Task: estimate the DFT (LDA) result for trigonal Fe2In (No. 164) (at the lattice parameters of Fe2Al).
Answer: magnetic moment 1.26 Bohr magnetons per atom

Q: What does rev-vdW-DF2 give for monoclinic MnPt3Se8 (No. 12)?
A: The magnetic moment is 0.21 Bohr magnetons per atom.

Q: What does DFT-PBEsol give for orthorhombic SrCuMnGe2 (No. 22) (F222 site ordering) (remark: not the ground state)?
A: The magnetic moment is 0.53 Bohr magnetons per atom.

Q: What does DFT (r2SCAN) give for D019 MoCo3 (P63/mmc) (+1% biaxial strain in the (0001) plane)?
A: The magnetic moment is 0.43 Bohr magnetons per atom.

Q: What does DFT (r2SCAN) give for CoNi5O8 (F-43m) (-1% biaxial strain in the (111) plane) (remark: doubtful: the cells may be in different spin or electronic states, so their differences needn't come from the stated change)?
A: The magnetic moment is 0.64 Bohr magnetons per atom.

Q: What does DFT-PBEsol give for trigonal Cs2NaMnH6 (No. 164)?
A: The magnetic moment is 0.20 Bohr magnetons per atom.

Q: What does SOGGA give for orthorhombic MnFe3PtNi (No. 25) (remark: doubtful)?
A: The magnetic moment is 0.95 Bohr magnetons per atom.

Task: estimate the PBEsol+SOC result for orthorhombic IrAl2BiO8 (No. 65).
Answer: magnetic moment 0.01 Bohr magnetons per atom

Q: What does r2SCAN+rVV10 give for Fe2WCSn (P4/mmm) (-1% biaxial strain in the (001) plane)?
A: The magnetic moment is 0.78 Bohr magnetons per atom.

Q: What does HSEsol give for V2FeIr9 (P4/mmm) (remark: not the ground state)?
A: The magnetic moment is 0.36 Bohr magnetons per atom.

Q: What does DFT (r2SCAN) give for tetragonal CoPt2Ni9 (No. 123)?
A: The magnetic moment is 0.79 Bohr magnetons per atom.

Task: estimate the N12 result for cubic CaMgCo4 (No. 216) (uniaxial ε_[001] = +1.5%, ε⊥ = 0).
Answer: magnetic moment 0.85 Bohr magnetons per atom

Q: What does SCAN+rVV10 give for ScBi3Ru2O9 (C2/m) (at 20 GPa)?
A: The magnetic moment is 0.15 Bohr magnetons per atom.

Task: estimate the DFT (r2SCAN) result for pyrochlore Lu2V2O7 (No. 227) (alternating spin-up and spin-down (001) planes).
Answer: magnetic moment 0.00 Bohr magnetons per atom
Experimentally, Lu2V2O7 (Fd-3m) has a net moment of 0.176 μB/atom (at 5 K, by magnetisation measurements, on a polycrystal).

Task: estimate the DFT (r2SCAN) result for Fe2O3 (Ia-3).
Answer: magnetic moment 2.00 Bohr magnetons per atom
In the lab, Fe2O3 (γ (maghemite)) shows a saturation moment per atom of 0.478 μB.

Q: What does DFT (r2SCAN) give for monoclinic MnRh2Ni6 (No. 12)?
A: The magnetic moment is 1.07 Bohr magnetons per atom.